Calculated properties

We ran DFT (PBEsol) on Pb4TeSe3 (C2/m) (remark: doubtful: it relaxed to a cell whose proportions differ from the given one's by over 8%) and found that its cell volume per atom is 29.5 A^3/atom.

When Cu3Sn (P63/mmc) is calculated with MACE-MPA-0 (machine-learned potential), the cell volume per atom is 14.5 A^3/atom. Measurements on Cu3Sn (Cmcm) find a volume of 14.29 Å³/atom (293 K, diffraction).

When TaLiO₃ (C2/m) is calculated with r2SCAN meta-GGA, the cell volume per atom is 11.9 A^3/atom. Experiment gives TaLiO3 (R3c) a volume of 10.57 Å³/atom (293 K, diffraction).

We ran r2SCAN meta-GGA on orthorhombic PtGe and found that its cell volume per atom is 16.4 A^3/atom. When it is measured, the volume is 16.14 Å³/atom (diffraction).

We ran r2SCAN meta-GGA on Ir₂MgSi (Fm3̄m) and found that its cell volume per atom is 13.4 A^3/atom.

When ordered Mg₀.₆Zn₀.₃Cd₀.₁O (Pm) is calculated with SevenNet-0 (machine-learned potential), the cell volume per atom is 10.2 A^3/atom.

We ran r2SCAN meta-GGA on AlGaInP₃ (Imm2) and found that its cell volume per atom is 22.1 A^3/atom.

We ran EAM (force field) on CoPtCu (P3m1) and found that its cell volume per atom is 12.4 A^3/atom.

We ran DFT (PBEsol) on Ga₄InAlP₄As₂ (Cm) and found that its cell volume per atom is 21.8 A^3/atom.

We ran MACE-MPA-0 (machine-learned potential) on YLaO₃ (P3m1) and found that its cell volume per atom is 15.3 A^3/atom.

When ordered SnSe₀.₅S₀.₅ (P4/mmm) is calculated with PET-MAD-S 1.6 (machine-learned potential), the cell volume per atom is 26.1 A^3/atom.

When BiSn₂Sb₃Te₈ (Cm) is calculated with rev-vdW-DF2, the cell volume per atom is 33.0 A^3/atom.

We ran DFT (PBEsol) on ordered Cs₂.₅K₀.₅TeH (I4/mmm) and found that its cell volume per atom is 37.2 A^3/atom.

We ran optB88-vdW on HfNCl (Pmmn) and found that its cell volume per atom is 18.9 A^3/atom.

When Cd3F2BrCl3 (Fmm2) is calculated with optB88-vdW, the cell volume per atom is 28.5 A^3/atom.

We ran DFT (PBEsol) on L12 Ni₃Fe and found that its cell volume per atom is 10.6 A^3/atom. Experimentally, it has a volume of 11.14 Å³/atom (diffraction).